Calculated properties

* Mo2RhCo (space group Pmmm): HSE06 calculated energy band gap 0.00 eV
* CaZnBiH (space group P3m1): DSH calculated energy band gap 1.16 eV
* NaLiSn2Br6 (space group R3), using the NaLiSn2Cl6 cell parameters: LDA calculated energy band gap 2.50 eV
* Zn8SSe7 (space group P3m1): mBJ calculated energy band gap 2.84 eV
* CaZrPbO5 (space group P-1), [100] axis strained uniaxially by +1.2%: DD-RSH-CAM+SOC calculated energy band gap 4.06 eV
* Sr4MgTe5 (space group I4/mmm): HSE06 calculated energy band gap 2.27 eV
* Ir2NiAg2 (space group R-3m): r2SCAN calculated energy band gap 0.00 eV
* La3Tl3S3TeSe2 (space group Cm), +5.4% [100]/[010] shear strain: DD-r2SCANH calculated energy band gap 2.70 eV
* AlInGaBAs4 (space group Pm), pressure: 6 GPa: DD-r2SCANH calculated energy band gap 1.04 eV
* BaNi2Pb2O7 (space group I4/mmm), on the lattice of BaNi2Sn2O7: r2SCAN calculated energy band gap 0.00 eV
* KSnSe2S (space group P-1): r2SCAN+D3(BJ) calculated energy band gap 1.30 eV
* MoMnFeAl (space group P4mm), (100)-plane biaxial strain: +1.2%: HSEsol calculated energy band gap 0.00 eV
* MgZnNa2F6 (space group Fm-3m): r2SCAN calculated energy band gap 5.60 eV
* RbKCa2As2 (space group P4mm), on the lattice of RbKCa2P2: LDA calculated energy band gap 1.29 eV
* CaNa2S2 (space group P-3m1): r2SCAN+D3(BJ) calculated energy band gap 3.74 eV
* AgBSe2 (space group Cc), pressure: 2 GPa: HSE06 calculated energy band gap 1.83 eV
* Ca3AlO4F (space group I4/mcm): HSE06 calculated energy band gap 6.44 eV
* Ba2ZnF6 (space group P-3m1), [0001] axis strained uniaxially by +1.5%: HSE06 calculated energy band gap 8.27 eV
* Sc3SiTe2 (space group C2/m): HISS calculated energy band gap 0.00 eV
* MgHg2ZnTe4 (space group Pmm2): GW (G₀W₀@r2SCAN) calculated energy band gap 1.20 eV
* Pb2O3 (space group P2_1/c), [100] axis strained uniaxially by +1%: r2SCAN calculated energy band gap 1.40 eV
* luzonite-type InGa3N4, [110] axis strained uniaxially by +2%: HSE06 calculated energy band gap 2.03 eV [experimental value: InGa3N4 (alloy, P63mc): band gap 2.55 eV (film, 105 nm, 295 K, optical transmission)]
* Re2S2TeSe (space group Imm2): HISS (remark: doubtful) calculated energy band gap 0.67 eV
* CaPdF6 (space group Fm-3m): HSE12s calculated energy band gap 5.20 eV